First-principles data

When SnZnCu2S4 (I-4) is measured, the formation enthalpy is -467.6 kJ/mol. When kesterite-type SnZnCu2S4 is calculated with r²SCAN+D3, the energy of formation is -0.6 eV/atom.